| Compound | Symmetry | System | Functional | Remark | Result | expt. |
|---|---|---|---|---|---|---|
| trigonal SnGe2SiO8 | P3, No. 143 | under 5 GPa | PBE | - | lattice parameter along the a axis 5.025 angstrom; lattice parameter c 9.290 angstrom; crystal density 3.433 g/cm³; average nearest-neighbour interatomic distance 1.700 angstrom; distance from silicon to the closest atom in its first coordination shell 1.601 angstrom; distance from Si to its farthest first-shell neighbor 1.630 angstrom | - |
| wurtzite gallium nitride | P6_3mc, No. 186 | ε_biax = +1.5% in the (0001) plane | PBEsol | - | lattice parameter along the a axis 3.229 angstrom; lattice parameter c 5.147 angstrom; crystal density 5.983 g/cm³; average nearest-neighbour interatomic distance 1.957 angstrom; distance from gallium to the closest atom in its first coordination shell 1.957 angstrom; distance from Ga to its farthest first-shell neighbor 1.964 angstrom | unstrained GaN (hexagonal, P63mc): a = 3.18, c = 5.166 Å; unstrained GaN (wurtzite, P63mc): density 6.1 g/cm³ (300 K) |
| monoclinic CuGaSiO4 | Cc, No. 9 | - | r2SCAN | - | lattice parameter along the a axis 6.019 angstrom; b lattice parameter 10.40 angstrom; lattice parameter c 5.676 angstrom; crystal density 4.749 g/cm³; average nearest-neighbour interatomic distance 1.694 angstrom; lattice parameter β (conventional cell) 117.5 ° | - |
| monoclinic Zr8CN7 | C2/m, No. 12 | +1.2% [100] uniaxial strain | PBE | - | lattice parameter along the a axis 21.29 angstrom; b lattice parameter 3.300 angstrom; lattice parameter c 5.633 angstrom; crystal density 7.078 g/cm³; average nearest-neighbour interatomic distance 2.294 angstrom; distance from zirconium to the closest atom in its first coordination shell 2.288 angstrom | - |
| monoclinic MnCoTe2S2 | Pm, No. 6 | ε_biax = +1.2% in the (001) plane | PBE | doubtful | lattice parameter along the a axis 5.127 angstrom; b lattice parameter 3.717 angstrom; lattice parameter c 6.004 angstrom; crystal density 6.288 g/cm³; average nearest-neighbour interatomic distance 2.387 angstrom; distance from sulfur to the closest atom in its first coordination shell 2.284 angstrom | - |
| rhombohedral ordered Ta0.5Nb0.5Si | R-3m, No. 166 | under 8 GPa | r2SCAN | - | lattice parameter along the a axis 3.578 angstrom; lattice parameter c 17.49 angstrom; crystal density 8.478 g/cm³; average nearest-neighbour interatomic distance 2.527 angstrom; distance from silicon to the closest atom in its first coordination shell 2.527 angstrom; distance from Si to its farthest first-shell neighbor 2.530 angstrom | - |
| orthorhombic GdNi | Cmcm, No. 63 | - | PBE | - | lattice parameter along the a axis 3.765 angstrom; b lattice parameter 10.39 angstrom; lattice parameter c 4.220 angstrom; crystal density 8.684 g/cm³; average nearest-neighbour interatomic distance 2.741 angstrom; distance from gadolinium to the closest atom in its first coordination shell 2.891 angstrom | a = 3.764, b = 10.329, c = 4.242 Å (diffraction, on the paper's own axes), density 8705 kg/m³ (CrB type, polycrystal) |
| Lu4NiCd | F-43m | - | PBE | - | lattice parameter along the a axis 13.20 angstrom | a = 13.219 Å (Guinier powder X-ray diffraction) |
| rhombohedral Ag3BO3 (silver orthoborate) | R32, No. 155 | - | r2SCAN | - | lattice parameter along the a axis 10.08 angstrom; lattice parameter c 3.184 angstrom; crystal density 6.797 g/cm³; average nearest-neighbour interatomic distance 1.718 angstrom | a = 9.873, c = 3.381 Å (diffraction) |
| trigonal HfW3Mo2N6 | P-3m1, No. 164 | ε_biax = +2% in the (0001) plane | PBEsol | - | lattice parameter along the a axis 2.912 angstrom; lattice parameter c 17.02 angstrom; crystal density 13.37 g/cm³; average nearest-neighbour interatomic distance 2.191 angstrom; distance from hafnium to the closest atom in its first coordination shell 2.268 angstrom; distance from Hf to its farthest first-shell neighbor 2.268 angstrom | - |
| hexagonal K3Mo2O7Br | P6_3/mmc, No. 194 | - | PBEsol | - | lattice parameter along the a axis 5.978 angstrom; lattice parameter c 15.59 angstrom; crystal density 3.449 g/cm³; average nearest-neighbour interatomic distance 2.126 angstrom | - |
| GeBiSbS4 | I-4m2 | - | PBEsol | - | lattice parameter along the a axis 5.483 angstrom; lattice parameter c 10.76 angstrom; crystal density 5.458 g/cm³; average nearest-neighbour interatomic distance 2.705 angstrom | - |